First-principles data

| compound | space group | case | theory | remark | result |
|---|---|---|---|---|---|
| H2Sr2Te | I4/mmm | - | an estimate of Ce³⁺'s light (PBEsol ΔSCF and a learned potential's force constants, scaled to measurement) | - | estimated energy of Ce³⁺'s 5d-4f emission 1.78 eV |
| AlTh2(332) surface | I4/mcm | - | r2SCAN meta-GGA | - | work function 3.46 eV |
| Mn2Pd7Sn3 | P-3m1 | - | r2SCAN meta-GGA | - | volume 16.3 Å³/atom |
| HgPt15Si24 | P3m1 | dilute Hg solute | r2SCAN meta-GGA | with the Hg on Si | heat of solution of the dopant 0.48 eV; heat of solution of the dopant at saturation 0.48 eV; change of volume by one atom of the dopant 7.6 Å³; binding energy of the dopant with a vacancy -0.05 eV |